Simulation summary

Q: What does the learned potential PET-OMATPES, at its own relaxed structure and not DFT's give for AgNiPt2O6 [Pbam]?
A: The volume after relaxation with a machine learning potential is 11.38 Å3/atom, the E_f (MLIP energies, MLIP-relaxed geometries) is -0.585 eV per atom and the MLIP energy above competing phases (MLIP-relaxed structures) is 78 meV/atom.

Task: estimate the r2SCAN+rVV10 result for KFeS2 [C2/c].
Answer: volumetric mass density 2.74 g cm⁻³, E_compound − E_competing phases -46 meV/atom and cohesive energy 4.03 eV per atom
When it is measured, the density is 2.563 g/cm³.

Q: What does r2SCANh give for BaSb2O6 [P63/mcm]?
A: The E_form is -2.08 eV per atom.

Q: What does r2SCAN+rVV10 give for CsRb2YBr6 [Pc]?
A: The E_form is -2.10 eV per atom.

Q: What does DFT (r2SCAN) give for Li2Cu2ZnTe3 [P63mc]?
A: The E_form is -0.58 eV per atom.

Q: What does DFT (r2SCAN) give for MnO6Sr2Zr [C2/m, #12]?
A: The largest local moment is 2.47 μB, the volume magnetization μ0M is 0.00 T and the ferromagnetic stabilization energy relative to the lowest competing magnetic order is -18 meV per magnetic atom.

Task: estimate the r2SCAN+rVV10 result for epsilon-Bi2O3 [Pccn].
Answer: net magnetization 0.00 μB per atom

Task: estimate the hybrid DFT (HSE06) result for 2H-AlAuO2 [P63/mmc, #194].
Answer: calculated E_gap 1.79 eV

Q: What does DFT (r2SCAN) give for ilmenite CoMnO3?
A: The E_form is -1.74 eV per atom.

Task: estimate the DFT (r2SCAN) result for Fe3Mn2Ni9P7 [P-6, #174].
Answer: average volume per atom 11.3 Å3/atom

Q: What does DFT (r2SCAN) give for NaLi3WO5 [P-1]?
A: The electronic contribution to the dielectric constant from r2SCAN is 3.46.

Task: estimate the hybrid DFT (HSE06) result for orthorhombic GeN2Zn.
Answer: average volume per atom 11.4 Å3/atom
In the lab, it shows a volume of 11.40 Å³/atom (diffraction).

Q: What does LAK give for Mg2ZnP2 [P2/m]?
A: The E_form is -0.60 eV per atom.

Q: What does DFT (r2SCAN) give for Mn5Ni2Zn2Al [C2/m]?
A: The volumetric mass density is 6.77 g cm⁻³, the cohesive energy is 3.41 eV per atom and the Fermi-level density of states is 0.30 per eV per atom.

Q: What does HSEsol give for Cl6InTl3 [P312, #149]?
A: The calculated minimum direct band gap is 3.59 eV, the volumetric mass density is 4.52 g cm⁻³ and the E_compound − E_competing phases is 74 meV/atom.

Task: estimate the DFT-PBE result for La5OsAl3 [P63/mcm].
Answer: volumetric mass density 6.05 g cm⁻³, E_compound − E_competing phases 147 meV/atom, cohesive energy 4.62 eV per atom and Fermi-level density of states 1.09 per eV per atom